Calculated properties

[HSE06@PBE] HfZr3O8 (Amm2, no. 38): theoretical direct gap Eg,dir = 6.271 eV
[PBE0@PBE] Zn3HgS2Se2 (Amm2, no. 38), +2% biaxial strain in the (010) plane: theoretical direct gap Eg,dir = 2.348 eV
[hybrid DFT (HSE06)] FeAsS (P21/c), -0.75% biaxial strain in the (001) plane: theoretical direct gap Eg,dir = 1.746 eV; vs observed: unstrained FeAsS (P21/c): band gap 0.78 eV
[GW (G0W0 from PBE)] Al3As2Sb (I-4m2, no. 119), +1.5% uniaxial strain along [001]: theoretical direct gap Eg,dir = 1.940 eV
[B3PW91] SnSi3Ge4 (P-43m, no. 215), -2.25% biaxial strain in the (111) plane: theoretical direct gap Eg,dir = 1.179 eV
[DFT-PBEsol] SnSi7C8 (Cm, no. 8): theoretical direct gap Eg,dir = 1.554 eV
[DFT-PBEsol] HfZnAu2S4 (I-42m, no. 121): theoretical direct gap Eg,dir = 1.051 eV
[HSEsol] MoWS2Se2 (P-6m2, no. 187): theoretical direct gap Eg,dir = 1.683 eV; vs observed: MoWS2Se2 (alloy, P63/mmc): optical gap 1.74 eV (nanostructure, UV-Vis absorbance)
[hybrid DFT (HSE06)] copper gallium oxide (Pna2_1, no. 33), -1% biaxial strain in the (100) plane: theoretical direct gap Eg,dir = 1.327 eV; vs observed: unstrained CuGaO2 (Pna21): band gap 1.47 eV (powder, diffuse reflectance absorption edge)
[DFT-PBEsol] Zn3Li2Te4 (P-43m, no. 215), +1.6% biaxial strain in the (111) plane: theoretical direct gap Eg,dir = 1.191 eV
[HSE03] anatase-type SnO2 (I41/amd): theoretical direct gap Eg,dir = 3.384 eV; vs observed: SnO2 (tetragonal, P42/mnm): band gap 3.6 eV
[DFT-PBE] AlGa2Sc3N6 (Cm, no. 8), on the lattice of Sc3In2AlN6: theoretical direct gap Eg,dir = 1.586 eV
[GW (G0W0 from PBE)] Al3YN4 (P3m1, no. 156): theoretical direct gap Eg,dir = 3.641 eV
[LDA (VWN)] Ag2KPS4 (I-42m, no. 121), at 6 GPa: theoretical direct gap Eg,dir = 0.944 eV
[DFT-PBEsol] Hf2LaKO6 (P4/mmm, no. 123): theoretical direct gap Eg,dir = 3.596 eV
[DFT (LDA)] YKS2 (R-3m, no. 166): theoretical direct gap Eg,dir = 2.718 eV
[GW (G0W0 from PBE)] 1T-SnSe2 (P-3m1): theoretical direct gap Eg,dir = 1.349 eV; vs observed: smallest direct gap 1.62 eV (CdI2 type (C6), direct transition, optical absorption)
[LDA (VWN)] boron nitride, ultrathin sheet, +0.8% biaxial strain in its plane: theoretical direct gap Eg,dir = 4.504 eV
[rev-vdW-DF2] Ge2SbS2I3 (Cmcm, no. 63), at 0.5 GPa: theoretical direct gap Eg,dir = 0.742 eV
[HSE06@PBE] Ga4P2AsSb (Pmm2, no. 25): theoretical direct gap Eg,dir = 0.970 eV
[rev-vdW-DF2] MoWS3Se (P3m1, no. 156), -2% biaxial strain in the (0001) plane: theoretical direct gap Eg,dir = 1.269 eV
[DFT-PBEsol] SnZrHf2O8 (Pmm2, no. 25): theoretical direct gap Eg,dir = 2.591 eV
[HSE06@PBE] CsAsI4 (Cmmm, no. 65): theoretical direct gap Eg,dir = 1.813 eV
[HSE06@PBE] ZnMg5O6 (P31m, no. 157), +3% biaxial strain in the (10-10) plane, other dimensions held: theoretical direct gap Eg,dir = 4.451 eV